We ran DFT (r2SCAN) on Sr3Pd2Cu3 (space group Cmcm) and found that its mean energy for a set of vacant lattice sites is 1.15 eV.
We ran hybrid DFT (HSE06) on LaC2IO6 (space group C2/c) and found that its calculated electronic band gap is 4.37 eV.
When ScMg$_2$Cu (space group I4/mmm) is calculated with DFT (r2SCAN), the heat of formation is -0.13 eV per atom.
We ran DFT (r2SCAN) on NbCoAs (space group Pnma) and found that its net magnetization is 0.27 μB per atom.
We ran DFT (LDA) on the (10-11) surface of TaBe3 (space group R-3m) and found that its WF is 5.00 eV.
When the (011) Tm$_2$AlSi$_2$ surface (space group Immm) is calculated with DFT (r2SCAN), the surface formation energy is 1.36 J/m2.
When SrCaZn (space group P4/nmm) is calculated with DFT (r2SCAN), the mean energy for a set of vacant lattice sites is 1.08 eV.
When Ba$_2$NbN$_3$ (space group C2/c) is calculated with DFT (r2SCAN), the heat of formation is -1.26 eV per atom.
Experimentally, TlAsS2 (P21/c) has a band gap of 2.25 eV (lorandite, single crystal, polarized optical spectroscopy) and a band gap of 1.8 eV (lorandite). We ran hybrid DFT (HSE06) on TlAsS$_2$ (space group P2$_1$/c) and found that its calculated direct gap E$_g$^dir is 2.39 eV and its calculated electronic band gap E$_g$ with SOC included is 2.10 eV.
We ran r²SCAN, against HSE06's band edges on the point defect $\mathrm{Sb_{Mo}}$ in Nb$_2$MoO$_8$ (space group P1) and found that its E$_C$ − E$_D$ is 2.26 eV, its acceptor CTL w.r.t. VBM is 1.12 eV, its deepest defect energy level (above the VBM or below the CBM, whichever is closer) is 1.12 eV, its defect luminescence band maximum is 0.98 eV and its classical barrier for nonradiative carrier capture is 0.20 eV.
When La$_2$Cu$_5$Ga$_3$ (space group Ibam) is calculated with DFT (r2SCAN), the lowest E$_f$ (antisite pair) is 0.07 eV.
We ran r²SCAN+rVV10 on SrWN$_3$ (space group P1) and found that its heat of formation is -0.88 eV per atom.
When ZnMnFe$_4$O$_8$ (space group F-43m) is calculated with r²SCAN+U, the shear modulus μ is 70 GPa and the Young's modulus E is 185 GPa.
We ran r²SCAN+rVV10 on Ag$_2$GaAlSe$_4$ (space group I-4) and found that its D$_{calc}$ is 5.35 g/cc, its decomposition energy (negative if stable) is 1 meV atom⁻¹ and its cohesion energy is 3.60 eV per atom.
We ran DFT (r2SCAN) on Co$_4$Ga$_3$Ge (space group Im-3m) (NSP calculation) and found that its heat of formation is -0.07 eV per atom.
When Mg8Hg3MoS12 (space group P1) is calculated with DFT (r2SCAN), the shear modulus μ is 17 GPa and the Young's modulus E is 47 GPa.
When the (100) Cs$_2$NaVO$_4$ surface (space group P2$_1$/m) is calculated with HSE06, as a correction to r²SCAN+rVV10, the ionization potential from the HSE06 hybrid functional is 5.60 eV and the E$_{vac}$ − E$_C$ (HSE06) is 0.02 eV.
We ran DFT (r2SCAN) on (NH$_4$)$_2$NaGaF$_6$ (space group Fm-3m) and found that its r2SCAN electronic dielectric constant is 2.10.
When Pd on Sb's site in Sb8Se9S3 (space group P-1) is calculated with the study of a defect (r²SCAN+rVV10, along one configuration coordinate), the FWHM of the defect emission band at 300 K is 0.27 eV and the HR factor of the defect is 12.5.
When Sr$_3$MgSi$_2$O$_8$ (space group C2/c) is calculated with DD-RSH-CAM with spin-orbit coupling, the calculated energy by which the lowest direct gap exceeds the band gap with the DD-RSH-CAM functional is 0.01 eV.
When the (110) HfTiCu surface (space group P4/nmm) is calculated with the study of adsorption in HSE06 (starting from r²SCAN's structures), the HSE06 adsorption energy of N is -3.60 eV.
We ran DFT (r2SCAN) on La$_4$RhSi$_5$O$_{18}$ (space group P1) and found that its D$_{calc}$ is 4.56 g/cc, its decomposition energy (negative if stable) is 141 meV atom⁻¹ and its cohesion energy is 6.44 eV per atom.
When CdC4HO4N3·2H2O (P21/c) is measured, the volume is 10.47 Å³/atom (298 K, diffraction). When CdC$_4$HO$_4$N$_3$·2H$_2$O (space group P2$_1$/c) is calculated with r²SCAN+rVV10, the mean atomic volume is 9.9 Å³/atom.
When the (010) surface of HfMoSb4 (space group Cm) is calculated with the study of a molecule's splitting in DFT (r²SCAN, on a path from the gas that only a learned potential relaxed) (remark: on (010)), the energy barrier for dissociating gaseous H$_2$ on the surface (r²SCAN) is 0 eV.
We ran DFT (r2SCAN) on Cd$_2$P$_2$O$_7$ (space group C2/m) and found that its shear modulus μ is 44 GPa and its Young's modulus E is 119 GPa.
We ran a learned potential, on slabs that it relaxed and DFT didn't on SrB$_2$O$_4$ (space group Pbcn) and found that its mean surface energy γ of the equilibrium morphology (slabs relaxed by ML force field, not by DFT) is 0.69 J/m2, its relative area of the predominant {hkl} family on the equilibrium crystal shape (ECS), from MLIP-optimized slabs without DFT reoptimization is 38 %, its flatness of the Wulff polyhedron based on surface slabs relaxed only with a machine-learned force field is 1.67, its elongation of the equilibrium crystal shape from slabs relaxed with a machine-learned potential rather than DFT is 1.174 and its sphericity Ψ of the Wulff construction from slabs optimized with a machine-learned interatomic potential and not with DFT is 0.86.
We ran DFT (r2SCAN) on the (113) Ti$_2$GaSi$_3$ surface (space group Amm2) and found that its surface formation energy is 1.70 J/m2.
We ran DFT (r2SCAN) on RbNi2F6 (space group Fd-3m) and found that its mean atomic volume is 14.0 Å³/atom.
We ran the study of doping limits (r²SCAN, against HSE06's band edges) on weberite-type La3TaO7 (space group Cmcm) and found that its n-type doping limit below the conduction band minimum is 0.36 eV and its p-type doping limit relative to the valence band maximum is 1.37 eV.
We ran DFT (r2SCAN) on the (21-31) SrPd$_2$Pt$_3$ surface (space group P6/mmm) and found that its surface formation energy is 1.61 J/m2.
When Zr$_6$Co$_{23}$ (space group Fm-3m) is calculated with r²SCAN+rVV10, the largest atom-resolved magnetic moment is 2.14 Bohr magnetons, the magnetic polarization J is 1.03 T, the abs(P(E$_F$)) is 23 % and the energy of the lowest non-ferromagnetic order relative to the ferromagnetic state is 54 meV per magnetic atom.
When the (10-1) Li$_7$Pd$_5$ surface (space group C2/m) is calculated with BEEF-vdW, on RPBE's structures, the H adsorption energy (BEEF-vdW) is -0.43 eV, the S adsorption energy (BEEF-vdW) is -2.22 eV and the ΔE_H* − ΔE_S* from BEEF-vdW is 1.79 eV.